Calculations on InGa4As5 (R3m) with HSE06 (remark: without LO-TO splitting) yield a maximum zone-center phonon frequency (no LO-TO splitting) of 278 cm-1.

Measurements on CrSi2 (P6422) at ambient pressure find a highest zone-centre phonon of 456 cm⁻¹ (single crystal, 295 K, circularly polarised Raman). Calculations on hexagonal CrSi2 (at p = 5 GPa) with PBEsol (remark: without LO-TO splitting) yield a maximum zone-center phonon frequency (no LO-TO splitting) of 500 cm-1.

With rVV10, we obtain for YAlCl6 (No. 5) (remark: without LO-TO splitting) a maximum zone-center phonon frequency (no LO-TO splitting) of 345 cm-1.

Calculations on TaCrC (No. 156) (under biaxial strain of +1.5% in the (11-20) plane, other dimensions fixed) with PET-OMat-S (machine-learned potential) (remark: without LO-TO splitting) yield a maximum zone-center phonon frequency (no LO-TO splitting) of 625 cm-1.

Calculations on AgSeO3 (No. 11) with MACE-MPA-0 (machine-learned potential) (remark: without LO-TO splitting) yield a maximum zone-center phonon frequency (no LO-TO splitting) of 776 cm-1.

With SevenNet-0 (machine-learned potential), we obtain for YSeF (No. 186) (remark: without LO-TO splitting) a maximum zone-center phonon frequency (no LO-TO splitting) of 296 cm-1.

With PBEsol, we obtain for Mo6CuAg (Pm-3) (remark: without LO-TO splitting) a maximum zone-center phonon frequency (no LO-TO splitting) of 251 cm-1.

In experiments on CuInO2 (3-layer polytype, R-3m), the highest zone-centre phonon is 678 cm⁻¹ (powder, Raman). Calculations on CuInO2 (Pna21) with PBEsol (remark: without LO-TO splitting) yield a maximum zone-center phonon frequency (no LO-TO splitting) of 603 cm-1.

With PBEsol, we obtain for Cd3ZnSeTe3 (No. 160) (remark: without LO-TO splitting) a maximum zone-center phonon frequency (no LO-TO splitting) of 212 cm-1.

Calculations on InYAl4 (No. 164) with PET-OMat-S (machine-learned potential) (remark: without LO-TO splitting) yield a maximum zone-center phonon frequency (no LO-TO splitting) of 361 cm-1.

Calculations on NaLiTe (No. 62) with PBEsol (remark: without LO-TO splitting) yield a maximum zone-center phonon frequency (no LO-TO splitting) of 329 cm-1.

Calculations on Ti3Pt (No. 194) with PET-OMat-S (machine-learned potential) (remark: without LO-TO splitting) yield a maximum zone-center phonon frequency (no LO-TO splitting) of 281 cm-1.

With r2SCAN, we obtain for RhAs (No. 194) (remark: without LO-TO splitting) a maximum zone-center phonon frequency (no LO-TO splitting) of 207 cm-1.

Calculations on GeSi4 (I-4m2) (at 0.5 GPa) with Tersoff (force field) (remark: without LO-TO splitting) yield a maximum zone-center phonon frequency (no LO-TO splitting) of 528 cm-1.

Calculations on Tl2CdZnF6 (No. 123) (at p = 4 GPa) with r2SCAN (remark: without LO-TO splitting) yield a maximum zone-center phonon frequency (no LO-TO splitting) of 547 cm-1.

With HSE06, we obtain for MgYCo4 (No. 216) (remark: doubtful; without LO-TO splitting) a maximum zone-center phonon frequency (no LO-TO splitting) of 273 cm-1.

Measurements on unstrained AgInSe2 (I-42d) find a highest zone-centre phonon of 219 cm⁻¹ (single crystal, polarised far-infrared reflectivity at room temperature). With HSE06, we obtain for tetragonal AgInSe2 (under uniaxial strain of -3% in the [110] direction) (remark: without LO-TO splitting) a maximum zone-center phonon frequency (no LO-TO splitting) of 211 cm-1.

Calculations on antiperovskite Ca3AuN with HSE06 (remark: without LO-TO splitting) yield a maximum zone-center phonon frequency (no LO-TO splitting) of 321 cm-1.

Calculations on Sr2RuGa (No. 160) (at p = 4.5 GPa) with rev-vdW-DF2 (remark: without LO-TO splitting) yield a maximum zone-center phonon frequency (no LO-TO splitting) of 256 cm-1.

Calculations on NbCo3Al2 (P4/mmm) (at 10 GPa) with PBEsol (remark: without LO-TO splitting) yield a maximum zone-center phonon frequency (no LO-TO splitting) of 416 cm-1.

With PET-OMAD-S (machine-learned potential), we obtain for Y2RhGe (No. 38) (remark: without LO-TO splitting) a maximum zone-center phonon frequency (no LO-TO splitting) of 211 cm-1.

Calculations on Hf2CrIn (P4/mmm) (+2.4% uniaxial strain along [100], other dimensions held) with PBEsol (remark: doubtful: differences from other cells or methods may come from unequal k-meshes, smearings or other settings; without LO-TO splitting) yield a maximum zone-center phonon frequency (no LO-TO splitting) of 200 cm-1.

Experiment gives Rb2SnCl6 (Fm-3m) a highest zone-centre phonon of 318 cm⁻¹ (at room temperature, by Raman spectroscopy, on small crystals). Calculations on vacancy-ordered double perovskite Rb2SnCl6 (Fm-3m) (+2% uniaxial strain along [001], other dimensions held) with r2SCAN (remark: without LO-TO splitting) yield a maximum zone-center phonon frequency (no LO-TO splitting) of 306 cm-1.

Calculations on Y2RhSi (No. 38) with MACE-MPA-0 (machine-learned potential) (remark: without LO-TO splitting) yield a maximum zone-center phonon frequency (no LO-TO splitting) of 265 cm-1.

Calculations on MgGeSe2 (No. 166) with r2SCAN (remark: without LO-TO splitting) yield a maximum zone-center phonon frequency (no LO-TO splitting) of 251 cm-1.

Calculations on Mg2Al2S3Te2 (No. 164) with rev-vdW-DF2 (remark: without LO-TO splitting) yield a maximum zone-center phonon frequency (no LO-TO splitting) of 548 cm-1.

Calculations on Lu2OSeF2 (No. 166) (under biaxial strain of +2% in the (11-20) plane, other dimensions fixed) with r2SCAN (remark: without LO-TO splitting) yield a maximum zone-center phonon frequency (no LO-TO splitting) of 528 cm-1.

As measured, unstrained GaTe (C2/m) has a highest zone-centre phonon of 284 cm⁻¹ (Raman scattering). With r2SCAN+D3(BJ), we obtain for GaTe (No. 166) (under uniaxial strain of +1.5% in the [11-20] direction) (remark: without LO-TO splitting) a maximum zone-center phonon frequency (no LO-TO splitting) of 289 cm-1.

Calculations on K2Cu2SeTe (P-6m2) with PBEsol (remark: without LO-TO splitting) yield a maximum zone-center phonon frequency (no LO-TO splitting) of 223 cm-1.

Calculations on GaAl4P2As3 (No. 160) with PET-OMat-S (machine-learned potential) (remark: without LO-TO splitting) yield a maximum zone-center phonon frequency (no LO-TO splitting) of 433 cm-1.

Calculations on Sb2B3P4As (R3m) with r2SCAN (remark: without LO-TO splitting) yield a maximum zone-center phonon frequency (no LO-TO splitting) of 737 cm-1.

With r2SCAN, we obtain for Mg2AgAlSe4 (No. 121) (under biaxial strain of +2.4% in the (001) plane, other dimensions fixed) (remark: without LO-TO splitting) a maximum zone-center phonon frequency (no LO-TO splitting) of 336 cm-1.